Calculated properties

formula & space group & case & experiment & theory & remark & result \\
\hline
ReZnO$_3$F$_3$ & Pmn2$_1$ & - & - & r2SCAN+rVV10 & - & heat of formation -2.1 eV per atom \\
Ta8N13 & C2/m & - & - & DFT-r2SCAN & - & ρ 10.22 g/cm^3; decomposition energy (negative if stable) 20 meV per atom; cohesive energy (E$_{coh}$) 7.25 eV per atom \\
Ta$_4$Ti$_4$Sc$_{17}$C$_{21}$ & P$\bar{1}$ & - & - & DFT-r2SCAN & the magnetic order is undecided & magnitude of the spin polarization at the Fermi level 88 % \\
SrBe4SnO7 & F-43m & - & - & r2SCAN+rVV10 & - & ρ 4.96 g/cm^3; decomposition energy (negative if stable) 6 meV per atom; cohesive energy (E$_{coh}$) 6.02 eV per atom \\
MgCa$_3$Se$_4$ & Pm$\bar{3}$m & - & - & DFT-HSE06 & - & theoretical energy band gap 2.0 eV \\
VIn$_{16}$GdAs$_6$Se$_{36}$ & P1 & - & - & r2SCAN+rVV10 & - & compression modulus 27 GPa \\
Cs3TiS3 & C2/m & - & - & DFT-HSE06 & - & theoretical direct band gap 1.32 eV; theoretical E$_g$ (with SOC) 1.25 eV \\
Bi$_3$AlTi$_5$ & P6$_3$/mcm & - & - & DFT-r2SCAN & - & heat of formation -0.2 eV per atom \\
CsTa4Ni20Cu4Te4 & P4/mmm & - & - & r2SCAN+rVV10 & - & shear modulus 38 GPa; Young's modulus 94 GPa \\
thortveitite-type magnesium diarsenate & C2/m & - & volume 11.77 Å³/atom (diffraction) & r2SCAN+rVV10 & - & V/N 12 A^3/atom \\
ordered Mg$_{0.5}$Cd$_{0.5}$Te & I$\bar{4}$2d & - & - & r2SCAN+rVV10 & - & shear modulus 13 GPa; Young's modulus 36 GPa \\
MgThN2 & R-3m & - & - & r2SCAN+rVV10 & - & compression modulus 135 GPa \\
hafnium tungstate & P2$_1$3 & - & - & DFT-HSE06 & - & V/N 18 A^3/atom \\
SnCaTe$_2$ & R$\bar{3}$m & - & - & DFT-r2SCAN & - & V/N 33 A^3/atom \\
Sr5CaIr4O18 & Pc & - & - & DFT-r2SCAN & - & V/N 14 A^3/atom \\
Ti$_2$Mn$_6$N$_7$ & P4/mmm & neutral N-site vacancy, N-rich & - & DFT-r2SCAN & - & formation energy E$_f$ 1.0 eV \\
CaCu3O4 & Pm-3n & (211) surface & - & r2SCAN+U+rVV10 & - & ionisation energy 5.5 eV \\
Zn$_{11}$LuLa$_{11}$GeSi$_{12}$ & P$\bar{6}$m2 & - & - & DFT-r2SCAN & - & ρ 5.88 g/cm^3; decomposition energy (negative if stable) 19 meV per atom; cohesive energy (E$_{coh}$) 4.15 eV per atom; density of states at the Fermi level 0.48 per eV per atom \\
Cr$_3$MnNa$_3$S$_8$ & R$\bar{3}$m & - & - & DFT-r2SCAN & - & ρ 3.17 g/cm^3; decomposition energy (negative if stable) -5 meV per atom; cohesive energy (E$_{coh}$) 3.88 eV per atom \\
(311) R-diniobium pentoxide surface & - & - & Nb2O5 (phase not stated): ionisation energy 7.79 eV & DFT-r2SCAN & - & ionisation energy 8.9 eV \\
(010) MoTa$_3$CsSi$_8$N$_{16}$ surface & Pmm2 & - & - & DFT-r2SCAN & - & work function 0.9 eV \\
(112) Al$_2$TaTi surface & I4/mmm & - & - & DFT-PBEsol & - & surface energy per unit area 2.0 J/m² \\
SnRu$_2$Sc$_4$Ba & Cmcm & - & - & r2SCAN+rVV10 & - & ρ 5.63 g/cm^3; decomposition energy (negative if stable) 8 meV per atom; cohesive energy (E$_{coh}$) 5.09 eV per atom; density of states at the Fermi level 0.44 per eV per atom \\
ordered Cd$_{0.5}$Zn$_{0.5}$P$_2$ & P2$_1$/c & - & - & DFT-r2SCAN & - & ρ 3.90 g/cm^3; decomposition energy (negative if stable) -6 meV per atom; cohesive energy (E$_{coh}$) 2.95 eV per atom \\